Computed values

MoS2 (molybdenum disulfide), freestanding sheet, uniaxially strained in-plane by +0.8%, normal to a shortest lattice vector by DFT-LDA -> theoretical energy gap 1.81 eV
Fe3Ni3C2 (C2) by revPBE -> theoretical energy gap 0.00 eV
PbRuO3 (lead ruthenium oxide) (Pm-3m), P = 10 GPa by r2SCAN meta-GGA -> theoretical energy gap 0.00 eV
ordered Mg0.5Zn0.5O (P3m1), +2% (11-20) biaxial strain by HSE06@PBE -> theoretical energy gap 3.42 eV; vs expt.: Mg0.5Zn0.5O (alloy): band gap 4.5 eV (film)
MgBeZn2S4 (magnesium beryllium zinc sulfide) (R3m) by HSE06 hybrid DFT -> theoretical energy gap 4.00 eV
HfSnS4 (P-3m1), -1.6% uniaxial strain along [11-20] by HSE06@PBE -> theoretical energy gap 1.85 eV
ordered Sc0.5In0.5N (P-3m1) by HSEsol -> theoretical energy gap 1.69 eV
MoVTe2Se2 (P3m1) by DFT (PBEsol) -> theoretical energy gap 0.00 eV
Mg2Hg2Se3Te (P3m1) by PBE0 -> theoretical energy gap 1.44 eV
PbBi2ZrO6 (lead bismuth zirconium oxide) (Pmm2) by PBEsol+U -> theoretical energy gap 0.90 eV
CdZn2Te3 (cadmium zinc telluride) (P3m1), uniaxially strained by +1% along [1-100] by PBEsol+D3 -> theoretical energy gap 0.59 eV
LaSbRu2O6 (R3) by rSCAN -> theoretical energy gap 0.00 eV
YMnGa (P4/nmm) by DFT (PBEsol) -> theoretical energy gap 0.00 eV
Hf3Zr3Ti2O16 (C2) by LAK -> theoretical energy gap 3.88 eV
Ti2VC3 (titanium vanadium carbide) (Immm), (100) biaxial strain, ε∥ = +1%, ε⊥ = 0 by DFT (PBEsol) -> theoretical energy gap 0.00 eV
Li2TaNbO6 (lithium tantalum niobium oxide) (R3), +0.75% (0001) biaxial strain by HSE06@PBE -> theoretical energy gap 5.42 eV
ReMoO6 (rhenium molybdenum oxide) (P4/nmm), (001) biaxial strain, ε∥ = -4.5%, ε⊥ = 0 by DFT (PBE) -> theoretical energy gap 0.00 eV
ordered Si3.5Ge1.5C2 (Cm), uniaxially strained by +3% along [001] by vdW-DF-cx -> theoretical energy gap 0.00 eV
ZrNiGeSi (Pmn2_1) by LAK -> theoretical energy gap 0.00 eV
ordered Ge0.5Si2.5N4 (I-4), +1% (001) biaxial strain by HSE06@PBE -> theoretical energy gap 5.08 eV
Pb2CuS3 (P-6) by r2SCAN meta-GGA -> theoretical energy gap 0.00 eV
BN (boron nitride) (P6_3/mmc), NiAs-type before relaxation by PBE0@PBE -> theoretical energy gap 3.33 eV; vs expt.: BN (hexagonal, P63/mmc): band gap 6.4 eV (approximate)
tetragonal barium titanate, uniaxially strained by -0.8% along [001] by GW (G0W0@PBE) -> theoretical energy gap 3.31 eV; vs expt.: unstrained BaTiO3 (P4mm): band gap 3.1 eV (powder, diffuse reflectance)
ZrTiS3Se (P3m1) by PBE+D3(BJ) -> theoretical energy gap 0.00 eV